Computed values

Formula; Space group; Case; Functional; Atomic volume [Å³ per atom]; observed
ordered Ge0.5Si0.5O2; I-4, No. 82; +1.5% biaxial strain in the (110) plane; PET-OMat-S (machine-learned potential); 16.3; -
Zn4TeSeS2; Cm, No. 8; -; MS2; 22.3; -
ordered Sn0.5Ge0.5O2; Cmmm, No. 65; -3% biaxial strain in the (010) plane; PBE; 10.6; -
InAlAsSb; Pmm2, No. 25; -; MACE-MPA-0 (machine-learned potential); 29.4; -
ordered Hf0.4Ti0.6N; Immm, No. 71; -1.5% biaxial strain in the (010) plane; PET-OMAD-S (machine-learned potential); 10.0; -
sodium hexafluorophosphate (NaPF6); Fm-3m, No. 225; -; PBE; 15.7; volume 13.79 Å³/atom (diffraction)
tetragonal palladium(II) fluoride; -; -; LDA; 12.7; volume 13.87 Å³/atom (diffraction)
cadmium sulphide (CdS); P63mc, No. 186; at 3 GPa; PBE; 24.8; CdS (F-43m) at ambient pressure: volume 24.81 Å³/atom (diffraction)
Sn6SiC5; Cm, No. 8; at 2 GPa; PBEsol; 16.7; -
GaIn3Se2S2; R3m, No. 160; +2.4% biaxial strain in the (0001) plane; r2SCAN+D3(BJ); 27.4; -
tungsten(VI) oxide (WO3); Pm-3m, No. 221; +3% biaxial strain in the (001) plane; PET-OMat-S (machine-learned potential); 15.2; unstrained WO3 (P21/c): volume 13.24 Å³/atom (diffraction)
ReFe3O6; P21/c, No. 14; -; PBE+U; 11.2; -
PtSnS4; P2/m, No. 10; -; rev-vdW-DF2; 20.7; -
ordered Sc0.75Ga0.25N; R-3m, No. 166; -; PBE; 11.1; -
CuNaHBr2; Pmmm, No. 47; at 5 GPa; PBE; 17.3; -
ordered Zr0.5Ti0.5Se2; I-4m2, No. 119; +3% uniaxial strain along [100]; PET-MAD-S 1.6 (machine-learned potential); 24.8; unstrained Zr0.5Ti0.5Se2 (P2/m): volume 23.13 Å³/atom (diffraction)
rutile MgF2; P42/mnm; +0.8% uniaxial strain along [110]; PET-OMAD-S (machine-learned potential); 11.0; unstrained MgF2 (P42/mnm): volume 10.88 Å³/atom (diffraction)
MnIr; P4/mmm, No. 123; -2.4% biaxial strain in the (001) plane; SevenNet-l3i5 (machine-learned potential); 12.7; unstrained MnIr (P4/mmm): volume 13.53 Å³/atom (diffraction)
Ni3CoSi8; Pm-3m, No. 221; -0.5% biaxial strain in the (111) plane; PBE; 13.1; -
KLaTi2O6; Pmm2; -; PBE; 12.3; -
Ni4CdZnO8; F-43m, No. 216; -; MACE-MPA-0 (machine-learned potential); 10.8; -
Na3As-type rubidium antimonide; -; -4.5% uniaxial strain along [1-100]; MACE-MPA-0 (machine-learned potential); 49.5; -
In2Zr3Sr3N2; P-4m2, No. 115; +2.4% biaxial strain in the (001) plane; PET-OMat-S (machine-learned potential); 23.7; -
Hf2Ti2AlN3; P-3m1; +0.75% biaxial strain in the (0001) plane; PBEsol; 12.4; -
Al5GaSb3As3; P3m1, No. 156; -; r2SCAN; 26.1; -
PbSnSSe; Pm, No. 6; -; LDA; 25.1; -
α-Ti3C2Si; -; +1.6% biaxial strain in the (0001) plane; MACE-MPA-0 (machine-learned potential); 12.3; unstrained Ti3C2Si (P63/mmc): volume 12.06 Å³/atom (diffraction)
NiPdPtCo; Pm, No. 6; -; PET-OMat-S (machine-learned potential); 13.3; -
In2Ag2Sb; Cm, No. 8; -; PBEsol; 21.8; -
AlGa2InO6; R3, No. 146; -3% uniaxial strain along [0001]; MACE-MPA-0 (machine-learned potential); 10.2; -
KF; Fm-3m; +1% uniaxial strain along [001]; PET-OMAD-S+D3(BJ) (machine-learned potential); 18.0; unstrained KF (Fm-3m): volume 19.11 Å³/atom (diffraction)
CuAu-I-type GaSb0.5As0.5; -; -; PBE; 26.9; -